DFT results

compound	space group	system	measured	theory	result
monoclinic Li4Ni3Fe3Sn2O16	#8	-	-	r2SCAN+U	computed least direct gap 0.74 eV
orthorhombic Ca(N3)2 (calcium azide)	#70	-	-	DFT-HSE06	computed least direct gap 4.77 eV
orthorhombic AgPS	#62	-	-	DFT-HSE06	computed least direct gap 1.08 eV; computed band gap with spin-orbit coupling 0.86 eV
MgIn2N2	P63/mmc	-	-	DFT-HSE06	computed least direct gap 1.15 eV; computed band gap with spin-orbit coupling 1.08 eV
cubic V2SiO7	#205	-	-	DFT-HSE06	computed least direct gap 3.92 eV
orthorhombic strontium lutetium copper sulfide (SrLuCuS3)	#63	-	-	DFT-HSE06	computed least direct gap 2.49 eV
monoclinic lanthanum tantalum nitride (LaTaN3)	#14	-	-	DFT-HSE06	computed least direct gap 1.54 eV
tetragonal silver tantalum nitride (AgTaN2)	#122	-	-	DFT-HSE06	computed least direct gap 3.12 eV
trigonal InGeS3	#162	-	-	DFT-HSE06	computed least direct gap 2.65 eV; computed band gap with spin-orbit coupling 1.91 eV
hexagonal Pb5Ta3O12F	#176	-	-	DFT-HSE06	computed least direct gap 4.73 eV
rhombohedral BiSb3Te6	#160	-	BiSb3Te6 (alloy, R-3m): band gap = 0.17 eV (FTIR absorption edge)	r2SCAN+rVV10	computed least direct gap 0.39 eV
K8LiAg7Bi8Cl40	C2	-	-	HSEsol	computed least direct gap 3.61 eV; computed band gap with spin-orbit coupling 2.80 eV; density 3.53 g/cm³; energy above competing phases 17 meV/atom
tysonite lanthanum fluoride	#165	ISPIN = 1	LaF3 (P-3c1): band gap = 9.7 eV	DFT-r2SCAN	computed least direct gap 7.06 eV
orthorhombic Ga(SH)S	#33	-	-	DFT-HSE06	computed least direct gap 3.68 eV
orthorhombic cesium zinc telluride (Cs2ZnTe2)	#72	-	-	DFT-HSE06	computed least direct gap 3.10 eV; computed band gap with spin-orbit coupling 2.83 eV
BaCaTe4	P4/nbm	-	-	DFT-HSE06	computed least direct gap 1.55 eV
monoclinic gallium aluminum nitride (GaAl3N4)	#6	-	Al0.75Ga0.25N (alloy, wurtzite, P63mc): band gap = 5.25 eV (film, 300 K, deep-UV photoluminescence)	PBE0	computed least direct gap 5.67 eV; density 4.04 g/cm³; energy above competing phases 4 meV/atom
cubic indium aluminum oxide (In3Al5O12)	#230	-	-	DFT-HSE06	computed least direct gap 4.32 eV; density 5.40 g/cm³; energy above competing phases 58 meV/atom
rhombohedral Sr3Ta4O12F2	#166	-	-	DFT-HSE06	computed least direct gap 5.26 eV; computed band gap with spin-orbit coupling 4.88 eV
trigonal BiAlTeO6	#163	-	-	DFT-HSE06	computed least direct gap 4.11 eV; computed band gap with spin-orbit coupling 3.33 eV; density 6.84 g/cm³; energy above competing phases -29 meV/atom
rhombohedral ZnInAsTe	#160	-	-	DFT-HSE06	computed least direct gap 0.91 eV; computed band gap with spin-orbit coupling 0.71 eV; density 5.52 g/cm³; energy above competing phases 14 meV/atom
(NH4)2NaInF6	Fm-3m	-	-	DFT-HSE06	computed least direct gap 7.64 eV; computed band gap with spin-orbit coupling 7.56 eV
monoclinic CsC2N5	#15	-	-	DFT-HSE06	computed least direct gap 5.59 eV; computed band gap with spin-orbit coupling 5.59 eV
beta-iron tetraphosphide	-	-	FeP4 (monoclinic, P21/c): band gap = 0.32 eV (300 K, thermal gap, twice the resistivity activation energy, resistivity vs temperature)	DFT-HSE06	computed least direct gap 1.85 eV
tetragonal copper magnesium indium selenide (CuMg2InSe4)	#121	-	-	DFT-HSE06	computed least direct gap 1.90 eV; computed band gap with spin-orbit coupling 1.82 eV
monoclinic Eu2SiS4 (europium thiosilicate)	#11	-	-	DFT-HSE06	computed least direct gap 2.04 eV
trigonal AlSiTe3	#162	-	-	DFT-HSE06	computed least direct gap 1.86 eV
hexagonal BaGeO3 (barium germanate)	#194	-	-	DFT-HSE06	computed least direct gap 5.64 eV
triclinic lithium nickel manganese oxide (Li3NiMn3O8)	#2	-	-	r2SCAN+U	computed least direct gap 1.33 eV
rhombohedral gallium rhodium fluoride (GaRhF6)	#148	-	-	r2SCAN0	computed least direct gap 5.41 eV; density 5.17 g/cm³; energy above competing phases 12 meV/atom
monoclinic lithium scandium bromide (LiScBr4)	#10	-	-	DFT-HSE06	computed least direct gap 3.63 eV
orthorhombic yttrium gallium nitride (YGaN2)	#26	-	-	DFT-HSE06	computed least direct gap 2.42 eV; density 5.39 g/cm³; energy above competing phases 211 meV/atom